Computed values

| Crystal | Space group | Case | Method | Remark | Result | experiment |
|---|---|---|---|---|---|---|
| SnSi4Ge5 | I-4 | - | GFN1-xTB (tight binding) | - | hole eff. mass (directional harmonic avg.) 0.168 m₀; Hill-averaged shear modulus GH 36.38 GPa; VRH-averaged elastic modulus E 94.19 GPa; C11 118.3 GPa; C12 51.60 GPa | - |
| orthorhombic TiMoCo2Si2 | Pmc21 | - | DFT-PBEsol | - | volume per atom 12.4 A^3/atom | - |
| VWN2Se2 | P4/mmm | +3% biaxial strain in the (001) plane | DFT-PBE | doubtful: the average over energy may be far from the value at the Fermi level itself, and can even change the other way | DOS near EF (about ±0.2 eV) 0.575 states/eV per atom; spin polarisation of the electronic states near the Fermi level 13.13 % | - |
| cubic magnesium oxide | Pm-3n | - | DFT (LDA) | - | Hill-averaged shear modulus GH 34.01 GPa; VRH-averaged elastic modulus E 92.06 GPa; energy relative to the rock-salt phase 232.8 meV per atom | MgO (Fm-3m): Young's modulus = 315 GPa (ceramic, 298 K, typical value); MgO (periclase, Fm-3m): shear modulus = 129.4 GPa (298 K, Voigt-Reuss-Hill average) |
| cubic SrCd3O4 | Pm-3m | keeping the SrEu3O4 lattice | DFT-PBE | - | theoretical electronic band gap 0.00 eV | - |
| tetragonal NaSb | P4/mmm | +2% (001) biaxial strain, out-of-plane dimension fixed | DFT-PBEsol | - | average nearest-neighbor distance 3.302 angstrom; d_min(Sb–first shell) 3.302 angstrom; longest Sb–X distance (X = first-shell neighbor) 3.351 angstrom | - |
| monoclinic Na2CuF4 | P21/c | - | DFT-PBE | - | a-axis lattice constant 3.371 angstrom; lattice parameter b 9.426 angstrom; cell parameter along the c axis 5.719 angstrom; crystal density 3.397 g/cm³; average nearest-neighbor distance 2.049 angstrom; β (conventional cell) 93.70 deg | a = 3.267 Å (single crystal, single-crystal X-ray diffraction, on the paper's own axes) |
| trigonal CaBe2As2 | P-3m1 | -1% [0001] uniaxial strain | PET-OMAD-S+D3(BJ) (machine-learned potential) | - | volume per atom 16.5 A^3/atom | - |
| orthorhombic Hf2GeO6 | Immm | - | DFT-PBE | - | volume per atom 10.5 A^3/atom | - |
| MoVSn2S8 | C2/m | - | MACE-MPA-0 (machine-learned potential) | without LO-TO splitting | ω_max(Γ) 307 cm^-1 | - |
| orthorhombic W3MoSe4Te4 | Pmm2 | - | PET-MAD-S 1.6+D3(BJ) (machine-learned potential) | - | ΔHf -0.38 eV atom⁻¹ | - |
| monoclinic SnCO4 | C2 | - | HSE06@PBE | - | theoretical Eg (direct) 4.064 eV | - |
| CaMnFeP2 | I-4m2 | - | DFT-PBEsol | - | a-axis lattice constant 3.823 angstrom; cell parameter along the c axis 9.655 angstrom; crystal density 5.009 g/cm³; average nearest-neighbor distance 2.356 angstrom; d_min(P–first shell) 2.190 angstrom; longest P–X distance (X = first-shell neighbor) 2.190 angstrom | - |
| Nb2CuAl | Pmmm | +2% biaxial strain in the (001) plane, other dimensions held | DFT (r2SCAN) | - | average nearest-neighbor distance 2.753 angstrom; d_min(Cu–first shell) 2.771 angstrom; longest Cu–X distance (X = first-shell neighbor) 2.891 angstrom | - |
| rhombohedral MgCd3S4 | R3m | - | DFT-PBEsol | - | volume per atom 24.2 A^3/atom | - |
| GeSSe | - | freestanding sheet, biaxially strained in plane by -1.6% | DFT-PBEsol | - | average nearest-neighbor distance 2.445 angstrom; height difference Δz between the highest and lowest atoms 2.938 angstrom; d_min(S–first shell) 2.410 angstrom; longest S–X distance (X = first-shell neighbor) 2.410 angstrom | - |
| orthorhombic W2S3Te | Pmc21 | -2.4% [100] uniaxial strain | PBE+D3(BJ) | - | hole eff. mass (directional harmonic avg.) 0.932 m₀; ΔE vs. the undeformed cell 7.854 meV per atom; uniaxial stress (tension positive) -5.521 GPa | - |
| anti-CdCl2-type Cs2O | R-3m | +1.2% biaxial strain in the (0001) plane | PET-MAD-S 1.6 (machine-learned potential) | doubtful: it relaxed to a cell whose proportions differ from the given one's by over 8% | volume per atom 33.0 A^3/atom | unstrained Cs2O (R-3m): volume = 33.10 Å³/atom (diffraction) |
| tetragonal ZrPb3 | I4/mmm | - | DFT-PBEsol | without LO-TO splitting | ω_max(Γ) 127 cm^-1 | - |
| B4 magnesium selenide | - | - | DFT (LDA) | - | theoretical Eg (direct) 2.559 eV | MgSe (zinc blende, F-43m): band gap = 4.05 eV (300 K) |
| rhombohedral GaAl2B2N5 | R3m | 12% unlike-species pairs, R3m ordering | HSEsol | doubtful: it includes the strain energy of another functional's geometry | relative energy taking the R3m atomic ordering with 25% unlike-species pairs as zero -4.796 meV per atom | - |
| monoclinic TaMo2ReS8 | P2/m | - | LDA (VWN) | - | DOS near EF (about ±0.4 eV) 0.583 states/eV per atom | - |
| trigonal Cd4S3Te | P3m1 | -1.2% (0001) biaxial strain | Stillinger-Weber (force field) | - | ΔE vs. the undeformed cell 2.972 meV per atom; ⟨σ∥⟩ (tension positive) -1.516 GPa | - |
| hexagonal MoSSe | P-6m2 | 30% unlike-species pairs, P-6m2 ordering | DFT (LDA) | - | theoretical electronic band gap 0.67 eV | MoSSe (P3m1): optical gap = 1.78 eV (film, 1 layer, 0 K, photoluminescence of the neutral exciton) |